- antipolar orthorhombic (Pbca) ZrO2 with Al on 6.25% of the cation sites and compensating vacancies on 1.56% of the O sites, clamped to the polar phase's (001) plane at -3% biaxial strain, in its own lowest orientation, one quasi-random Zr30Al2O63 cell: GGA-PBEsol (remark: not checked against measurements) calculated energy band gap (counting any defect levels) 3.54 eV
- amorphous InGaZnO4 (cooled at 270 K/ps), O atom (of a hydroxyl; neighbours Zn at 1.95 Å (which has 4 O), Zn at 2.11 Å (5 O), In at 2.35 Å (5 O); H at 0.972 Å; 0.97 Å from the defect) at interstitial H (charge -1; as a hydroxyl; nearest metals Zn at 2.4 Å, Zn at 2.5 Å, In at 2.7 Å, In at 2.8 Å and Ga at 3.2 Å): LAK ΔSCF on r2SCAN geometries (remark: a learned potential made the glass; metals trap two of the electrons, and in HSE06 such forms are almost never as stable as charge +1; without the cell's charged background, about 0.2 eV higher per unit of positive charge) ΔEB(O 1s) with respect to the pristine-film O average 1.52 eV
- clean Ru(0001) surface, C atom (bonded to 3 H and C; one of 2 alike) of intact adsorbed iPrOH, coverage 0.99 per nm²: RPBE ΔSCF on r2SCAN+rVV10 geometries (remark: not checked against measurements) core-level C 1s binding-energy shift (relative to C bonded to 3 H and C in gaseous iPrOH, after adding the adsorbate-free surface's work function) -1.18 eV
- splitting of SiH3SiH2SiH2* into SiH3SiH2* and SiH2* on the C54-TiSi2(111) surface with silicon as the outermost layer: RPBE//rev-vdW-DF2 (remark: not checked against measurements) reaction energy at infinite separation of the adsorbed species -0.28 eV
- CaAu2Si2 in I4/mmm, r2SCAN structure: LAK + Boltzmann transport with a constant mean free path (remark: the same calculation in r2SCAN missed its lab check) single-band carrier concentration at 295 K from the absolute value of the mean RH 13.3 ×10²² cm⁻³, Hall mobility μH at 295 K per nanometer of mean free path 0.313 cm²/Vs
- a single B adatom on bare θ-TaN(0001), ending in Ta: transition-state theory on rev-vdW-DF2 (remark: the same calculation in r2SCAN+rVV10 missed its lab check on barriers) adatom hop rate per path along the easy diffusion direction at 25 °C 300 s⁻¹, adatom hop rate per path along the easy diffusion direction at 100 °C 40000 s⁻¹, adatom hop rate per path along the easy diffusion direction at 250 °C 1.1e+07 s⁻¹, adatom hop rate per path along the easy diffusion direction at 400 °C 2.3e+08 s⁻¹
- cyclo[CH(SiI2)CHCHCHCH]* dissociation to (Cp)* and SiI2* over the Si-terminated hexagonal MoSi2(10-11) surface: r2SCAN+rVV10//rev-vdW-DF2 (remark: the same calculation in rev-vdW-DF2 missed its lab check; the surface itself rearranges) activation energy from the adsorbed reactant 1.00 eV
- bare CoSi2(111), ending in a Si-Co-Si trilayer, Si atom (bonded to 2 H and 2 N, and to Co of the surface) of intact adsorbed SiH2(NMe2)2, coverage 0.91 per nm²: RPBE ΔSCF on r2SCAN+rVV10 geometries (remark: not checked against measurements; partly dissociated, with a bond stretched by over 18%) core-level Si 2p3/2 binding-energy shift (relative to Si bonded to 2 H and 2 N in gaseous SiH2(NMe2)2, after adding the adsorbate-free surface's work function) -1.24 eV
- SiClI2(ads) → SiClI(ads) + I(ads) on Si-terminated NiSi2(111): harmonic transition-state theory on r2SCAN+rVV10//rev-vdW-DF2 (remark: the same calculation in rev-vdW-DF2 missed its lab check on barriers) decadic logarithm of the forward rate coefficient in s⁻¹ at 200 °C 5.8, decadic logarithm of the forward rate coefficient in s⁻¹ at 300 °C 7.0, decadic logarithm of the forward rate coefficient in s⁻¹ at 400 °C 7.9, log10 of the site-normalized backward rate constant in s⁻¹ at unit coverages, 300 °C 6.4
- transformation of HF plus SiH(SiH3)(OSiH3)2 into SiF(SiH3)(OSiH3)2 plus H2 under aqueous conditions, undissociated molecules at 1 mol/L in pure water, no explicit solvent: PBE0-D3(BJ)/SMD//B3LYP-D4 (remark: checked against only a few measurements; the continuum hydrates HF too weakly) free-energy change ΔG from reactants to products at 25 °C -116.8 kJ/mol
- gaseous bis(dimethylamino)dimethylsilane (SiMe2(NMe2)2), C atom (bonded to 3 H and N; one of 4 alike), isolated molecule: r2SCAN+rVV10 smallest bond length d(C–H) 1.09 angstrom, d_max(C–H) 1.10 angstrom, interatomic distance between bonded C and N atoms 1.45 angstrom
- gas-phase reaction Si(NH2)4 → Si(NH2)3 + NH2: ωB97M(2)//PBE0-D3(BJ) (remark: not checked against measurements) bond dissociation enthalpy at 298 K 482.9 kJ/mol
- gaseous Fe(C2H4)(CO)3, name: tricarbonyl(ethylene)iron: ωB97M-V//ωB97X-D3(BJ) (remark: not checked against measurements; the double hybrid and the other functionals disagree) vertical detachment energy (VDE) of the anion 2.29 eV
- the reaction SiCl3N(C(CH3)(NCH3))(CH3)* → Me-amd* + SiCl3* on Ni-terminated δ-Ni2Si(100) (axes b < a < c), Me-amd: N,N'-dimethylacetamidinate: RPBE//rev-vdW-DF2 (remark: a lower, chelated state may have been missed; DFT didn't follow the whole path; further bonds break past the saddle; the reactant is unbound in this method, so this means little) activation energy from the adsorbed reactant 0.73 eV
- clean W(110) surface, C atom (in C3H9Si; bonded to 3 H and Si) of reacted SiHMe3 (split into C3H9Si (on W) and H (on W)), coverage 0.88 per nm²: r2SCAN ΔSCF on r2SCAN+rVV10 geometries (remark: not checked against measurements; other products may be lower) core-level C 1s binding-energy shift (relative to C bonded to 3 H and Si in gaseous SiHMe3, after adding the adsorbate-free surface's work function) -1.24 eV, initial-state part of the C 1s shift (relative to C bonded to 3 H and Si in gaseous SiHMe3, after adding the adsorbate-free surface's work function) 1.07 eV, final-state (screening) part of the C 1s shift (relative to C bonded to 3 H and Si in gaseous SiHMe3, after adding the adsorbate-free surface's work function) -2.31 eV
- gaseous PdMe2⁻, doublet, anion of: dimethylpalladium: ωB97X-D3(BJ) Pd–C interatomic distance (central atom to ligand) 2.131 angstrom, C–Pd–C valence angle 180 degrees
- elemental silicon, substitutional molybdenum (MoSi), charge -1, spin 1/2, about D2d symmetry, nucleus: Si with 4 Si at 2.35 to 2.36 Å, 5.94 Å from the atom with the most spin, mean of 4 alike: HSE06 (remark: the isotropic part lacks core polarization) A_iso(²⁹Si) -1.25 MHz, silicon-29 dipolar hyperfine coupling constant (A∥ − A_iso)/2 -0.30 MHz
- aqueous [TiCl6]²⁻, octahedral, singlet: ωB97M-V/SMD//B3LYP-D4 with 12 explicit outer waters total IAO charge on the outer water molecules -0.23 e
- reaction cyclo[CCCHCHCHCH]* → CCHCHCHCHC* on Ru/Si-terminated CsCl-type RuSi(110): rev-vdW-DF2 (remark: not checked against measurements) reaction energy at infinite separation of the adsorbed species 0.52 eV
- MFM capacitor at V = 0 (film: Pca21 HfO2 (001), both electrodes: ZrN (111) with Zr termination), 8 cation planes thick, rock-salt ZrN strained to fit the film, abrupt single-domain model, polarization counted from cubic fluorite: TASK on r2SCAN+rVV10 geometries (remark: the same calculation in r2SCAN+rVV10 missed its lab check; the electrode is strained by up to 6.9%; includes any change in the interface's bonding) ΔΦB for electrons (P away from electrode − P toward electrode) 0.68 eV
- rutile tin(IV) oxide in P42/mnm, tetragonal, carbon substituting for oxygen (CO), charge -1, spin 1/2, about C2v symmetry, nucleus: Sn with 6 O at 1.99 to 2.08 Å, 4.72 Å from the atom with the most spin: HSE06 (remark: the isotropic part lacks core polarization) smallest-magnitude principal value of the ¹¹⁹Sn hyperfine tensor 37.9 MHz, intermediate-magnitude principal component of the tin-119 hyperfine interaction 38.2 MHz, principal ¹¹⁹Sn hyperfine coupling constant of largest magnitude 40.3 MHz
- the reaction CH3C(CH)NCHCHNC(CH)CH3* → CH3C(CH)NCHCHN* + CH3CCH* on Al/Ni-terminated NiAl(110): rev-vdW-DF2 (remark: not checked against measurements) reaction energy at infinite separation of the adsorbed species -0.29 eV
- 5-layer stack of WSe2 in AbA BcB CbC BcB CaC stacking, sites lettered from the bottom, anions in capitals: r2SCAN+rVV10 (remark: not checked against measurements) conduction band minimum at 0.53 of the way along Γ–K relative to the top vacuum level -3.889 eV, CBM weight on layer 1 from the bottom 10 %, CBM weight on layer 2 from the bottom 26 %, CBM weight on layer 3 from the bottom 36 %, CBM weight on layer 4 from the bottom 23 %, CBM weight on layer 5 from the bottom 5 %
- isolated slab with 6 metal-atom layers built from bulk ferroelectric Pca21 HfO2 in the (001) orientation, polar axis c, with 2 × (O replaced by NH) on each face per 26 Å² cell, faces named by its polarization as cut: r2SCAN+rVV10 (remark: not checked against measurements; the film left that phase as it relaxed, and what it became depends on the search) average bond length in cation layer 1 from the positive polar surface 2.065 angstrom, average bond length in cation layer 2 from the positive polar surface 2.133 angstrom, average bond length in cation layer 3 from the positive polar surface 2.122 angstrom, average bond length in cation layer 4 from the positive polar surface 2.122 angstrom, average bond length in cation layer 5 from the positive polar surface 2.133 angstrom, average bond length in cation layer 6 from the positive polar surface 2.065 angstrom
- wz-AlN:Zn,Hf with 16.7% Zn and 16.7% Hf as percentages of all cation sites, (0001) film at 0% biaxial strain, one quasi-random Al32Zn8Hf8N48 cell: LDA (remark: not checked against measurements) static dielectric tensor component ε11 = ε22 at constant strain (3 ∥ c) 9.87, static k value along c at fixed strain 13.60
- the gas-phase dissociative electron attachment e⁻ + AlH(AsH3) → Al(AsH3)⁻ + H: r2SCAN-D4//ωB97X-D3(BJ) (remark: not checked against measurements; the neutral has a lower form) thermodynamic energy threshold E_thr at 0 K 2.09 eV
- monoclinic ZrO2(-111), hydroxylated (4.5 bridging OH per nm²), bis(ethylcyclopentadienyl)ruthenium adsorbed on a full inhibitor layer of acetic acid (bound by AcOH + OH* → C2H3O2* + H2O; 4.5 per nm²), less one molecule per cell,, 1.33 nm² cell, gas at 10 Pa: transition-state theory on optB88-vdW//r2SCAN+rVV10 (remark: not checked against measurements; with estimated vibrations) log10 θeq of the intact molecule at 250 °C, neglecting reactions -2.7
- amorphous In-Zn oxide (In:Zn = 2:1), O atom (bonded to 3 In and 1 Zn; 3.84 Å from the defect) at interstitial H (charge -1; as H on metal; nearest metals In at 1.9 Å, In at 1.9 Å, In at 3.0 Å, In at 3.1 Å and In at 3.4 Å): r²SCAN (remark: such values missed their lab check; a learned potential made the glass; the structure isn't a minimum in HSE06; usually not the lowest form at this charge) C_Q(¹⁷O) -2.61 MHz, electric field gradient asymmetry parameter 0.77
- ReHfSi in P-62m, hexagonal, r2SCAN structure: r2SCAN + Boltzmann transport with a constant mean free path (remark: this method missed its lab check; so anisotropic that a polycrystal's value can lie far from the mean) low-field ordinary Hall constant at 295 K for a field applied along the a direction (positive if hole-like) 13.4 ×10⁻¹⁰ m³/C, ordinary weak-field Hall coefficient at 295 K with the field along the c axis (negative for electron-like carriers) 27.9 ×10⁻¹⁰ m³/C, direction-averaged ordinary low-field Hall coefficient RH at 295 K (negative for electrons) 18.2 ×10⁻¹⁰ m³/C
- iridium monosilicide(110) slab in Pnma, orthorhombic, outer planes as cut: Si/Ir2/Si/Si at depths of 0.0/0.5/1.0/1.4 Å, axes: 5.6 × 3.3 × 6.3 Å: r2SCAN+rVV10//rev-vdW-DF2 (remark: not checked against measurements) work function Φ 4.97 eV [measured: IrSi (Pnma): work function = 5.08 eV (photoemission in UHV)]
- hydrogenated amorphous silicon carbide (a-SiC:H, 42 at.% H, Si40C44H60 cell), one Ne atom: transition-state theory on PBE0-D3(BJ) on r2SCAN+rVV10 geometries (remark: not checked against measurements; the glass is a bond-switching model; uncertain by an order of magnitude or more; a real film may be far more permeable) log₁₀[P/(mol m⁻¹ s⁻¹ Pa⁻¹)] for the dilute gas at 25 °C, 5-cell median -29.3, log₁₀[P/(mol m⁻¹ s⁻¹ Pa⁻¹)] for the dilute gas at 200 °C, 5-cell median -23.6, log₁₀[P/(mol m⁻¹ s⁻¹ Pa⁻¹)] for the dilute gas at 400 °C, 5-cell median -20.7
- Ir6Sn5B2 in P-62m, r2SCAN structure: HSE06 + Boltzmann transport with a constant relaxation time (remark: the same calculation in r2SCAN missed its lab check on Hall coefficients for a constant mean free path) low-field ordinary Hall constant at 295 K for a field applied along the a direction (positive if hole-like) 8.29 ×10⁻¹⁰ m³/C, ordinary weak-field Hall coefficient at 295 K with the field along the c axis (negative for electron-like carriers) -0.659 ×10⁻¹⁰ m³/C, direction-averaged ordinary low-field Hall coefficient RH at 295 K (negative for electrons) 5.31 ×10⁻¹⁰ m³/C